Computed values

Formula & Symmetry & Case & Theory & Remark & Result & experiment \\
\hline
orthorhombic BiIn4Ag2SbTe4 & C222 & - & HSE & - & calculated minimum direct band gap 0.208 eV & - \\
monoclinic InGa2Ni6 & C2/m & - & GGA-PBEsol & - & mean density of states in a window of roughly ±0.2 eV centred on E_F 0.815 states/eV per atom & - \\
Cu3Au-type SnNi3 & - & [001] axis strained uniaxially by -1.2% & MS-B86bl & - & atomic volume 12 Å³/atom & unstrained SnNi3 (Pm-3m): volume = 13.03 Å³/atom (diffraction) \\
cubic ordered Cd0.75Hg0.25Se & Pm-3m & - & DFT-LDA & - & atomic volume 22 Å³/atom & - \\
orthorhombic ordered Sn0.25Ge0.125Si0.625 & Imm2 & - & GGA-PBEsol & - & arithmetic mean of the Voigt and Reuss shear moduli 43.07 GPa; aggregate Young's modulus Y (VRH) 107.5 GPa; frequency of the highest optical mode at Γ in the computed cell 435.6 cm⁻¹; ΔE relative to the Amm2 configuration 11.46 meV atom⁻¹; VRH Poisson's ratio 0.247; Vickers hardness H_V from an empirical formula 6.504 GPa & - \\
monoclinic TaCsAs2O8 & C2/m & under biaxial strain of -0.5% in the (010) plane & GGA-PBEsol & - & strain energy per atom 0.261 meV atom⁻¹; mean in-plane stress σ_∥ (positive = tensile) -0.188 GPa & - \\
C2H10N2S5 & P21212 & - & HSE06+D3(BJ) & - & calculated minimum direct band gap 2.213 eV; reciprocal of the direction-averaged inverse hole effective mass 3.296 m_e & - \\
monoclinic CI3F3Si & C2/m & - & r2SCAN+SOC & - & reciprocal of the direction-averaged inverse hole effective mass 2.100 m_e & - \\
LaCo & P63/mmc & +0.5% biaxial strain in the (0001) plane & DFT-LDA & - & mean density of states in a window of roughly ±0.2 eV centred on E_F 0.742 states/eV per atom; mean carrier speed at the Fermi energy 3.437 10⁵ m/s; spin polarization near the Fermi level -1.46 %; maximum spin magnetic moment on a single atom 0.604 μB; strain energy per atom -13.69 meV atom⁻¹; mean in-plane stress σ_∥ (positive = tensile) 0.636 GPa & - \\
tetragonal GaAl4Pt & P4/mmm & with the lattice vectors of PtAl4Si & BEEF-vdW & - & calculated VBM–CBM gap 0.0 eV & - \\
tetragonal Ga2CuFe & P4/mmm & - & SevenNet-0 (machine-learned potential) & - & arithmetic mean of the Voigt and Reuss shear moduli 29.64 GPa; aggregate Young's modulus Y (VRH) 81.84 GPa; stiffness matrix element C11 150.7 GPa; stiffness matrix element C12 86.90 GPa; stiffness matrix element C13 104.4 GPa; stiffness matrix element C33 134.3 GPa & - \\
tetragonal GaFe2Mn & P4/mmm & - & r²SCAN & - & total magnetic moment per atom 2.0 Bohr magnetons per atom & - \\
monoclinic C7H8Cl2O4 & C2 & P = 2 GPa & r2SCAN+D3(BJ)-ATM & - & conduction-band effective mass 4.46 m_e & - \\
rhombohedral CB4Cl6O & R3m & [11-20], [0001] shear strain component = +4.5% & TASK & doubtful & reciprocal of the direction-averaged inverse hole effective mass 5.217 m_e & - \\
tetragonal Ga2ZnCo9 & P4/mmm & under biaxial strain of -4.5% in the (001) plane & GGA-PBEsol & - & a-axis length 3.376 Å; lattice parameter c 11.31 Å; mass per unit volume 9.470 g/cm^3; average nearest-neighbor distance ⟨d_NN⟩ 2.387 Å; smallest first-neighbour distance of gallium 2.387 Å; longest center-to-vertex distance in the Ga coordination polyhedron 2.539 Å & - \\
Sc4IrCoPd2 & R-3m & - & MACE-MPA-0 (machine-learned potential) & - & bulk elastic modulus 122 GPa & - \\